Calculated properties

Crystal & Symmetry & Case & Method & Remark & Result & experiment \\
\hline
BaMg₄Ge₂Si & P4/mmm & neutral germanium self-interstitial (Geᵢ), periodic cell with 32 atoms & r2SCAN & - & density of electronic states g(E) within roughly 0.4 eV on either side of the Fermi level 0.202 states/eV per atom & - \\
NbS₂F₂ & P-1 & - & r2SCAN+D3(BJ)-ATM+SOC & - & formation energy from the elements -2.09 eV per atom & - \\
Zr₅TaAsN₅ & P1 & two widely spaced dopants & LDA & doubtful: it includes the strain energy of another functional's geometry & energy change ΔE on forming the pair from isolated defects -1.162 eV & - \\
IrAl3 & P63/mmc & Ga substituting for Ir, 12.5% Ga & LDA & doubtful & density of electronic states g(E) within roughly 0.4 eV on either side of the Fermi level 0.308 states/eV per atom & - \\
LaNi₂Al₃ & P6/mmm & strontium dopant on a lanthanum site (Sr_La), 1 out of 9 & r2SCAN & - & density of electronic states g(E) within roughly 0.4 eV on either side of the Fermi level 0.627 states/eV per atom & - \\
Ti₆Rh₇Al₁₆ & Fm-3m & neutral magnesium interstitial defect (Mgᵢ), periodic cell with 29 atoms & r2SCAN & - & largest atomic shift in the host crystal 0.472 Å & - \\
EuRhAl₄SiGe & I4/mmm & - & PBEsol & - & atomic volume 17.9 Å3/atom & - \\
LiYF4 & I41/a & (001) surface, 8.0 Å film & PBEsol & - & ionization energy 8.78 eV & - \\
FrRb2Br3 & P-3m1 & (10-10) surface, 12.8 Å film & HSE06 & - & computed electronic band gap 3.89 eV & - \\
Pb₂MoO₅ & C2/m & tungsten dopant on a molybdenum site (W_Mo), doped with 25% tungsten & HSE06 & - & computed maximum gap around the Fermi energy 4.099 eV; computed HOMO-LUMO gap 4.099 eV & undoped Pb2MoO5 (C2/m): band gap 4.25 eV (single crystal, optical absorption edge) \\
TiV2Co9 & P4/mmm & neutral Co vacancy (site 1 of 4), 48-atom cell & PBEsol & - & density of electronic states g(E) within roughly 0.4 eV on either side of the Fermi level 1.166 states/eV per atom & - \\
SrTaF₇(010) & P2₁/m & 3.6 Å thick layer & HSE06 & - & computed smallest valence-to-conduction band gap at the same k-point 8.190 eV & - \\